First-principles data

Within DFT (PBEsol), Cd3Hg4S4Se3 in R3m is found to have a density of 6.693 g/cm³, a mean distance to the nearest neighbour of 2.562 Å, a lattice constant a of 4.224 Å, a lattice constant c of 72.49 Å and a mean distance from the Hg site to its 4 nearest neighbours of 2.593 Å.
BaCaTi2O6 in Pmm2 was studied in DFT (PBEsol), where its hole mass (harmonic mean over directions) equals 1.188 m_e.
SnPtS4 in C2/m (-1.5% biaxial strain in the (001) plane) was studied in GW (G0W0 from PBE), where its calculated smallest direct gap equals 1.975 eV.
CaCl2 in Fm-3m was studied in DFT (PBE), where its volume equals 25.5 Å³/atom. Experiment gives CaCl2 (Pnnm) a volume of 28.09 Å³/atom (diffraction).
Within PET-MAD-S 1.6 (machine-learned potential), B2 CoGa in Pm-3m (-0.8% uniaxial strain along [111]) is found to have a volume of 11.4 Å³/atom. Experimentally, unstrained CoGa (Pm-3m) has a volume of 11.98 Å³/atom (diffraction).
Within GFN1-xTB (tight binding), ZrSi5N8 in Pm is found to have a volume of 12.0 Å³/atom.
Within DFT (PBE), a two-dimensional crystal of In2Ga2SSe3 (+2.4% biaxial strain in its plane) is found to have an energy relative to the unstrained cell of 7.806 meV/atom and a mean in-plane stress, positive in tension of 1.634 N/m.
Within MS2, inverse Heusler Fe2NiSi (at 5 GPa) is found to have a magnetic moment of 1.25 μB/atom. In the lab, Fe2NiSi (inverse Heusler, Hg2CuTi type, F-43m) at ambient pressure shows a saturation moment per atom of 1.025 μB (SQUID magnetometry).
Within DFT-LDA, TaMo2N3 in P-6m2 is found to have a formation energy of -0.99 eV/atom.
Within rev-vdW-DF2, Sn2BiTaO6 in Pmm2 is found to have a formation energy of -1.83 eV/atom.
GaAl2N3 in P-3m1 was studied in r2SCAN meta-GGA, where its volume equals 8.6 Å³/atom.
Within DFT (PBE), a two-dimensional crystal of ZrSn3S8 (+2.4% biaxial strain in its plane) is found to have a calculated band gap of 0.67 eV.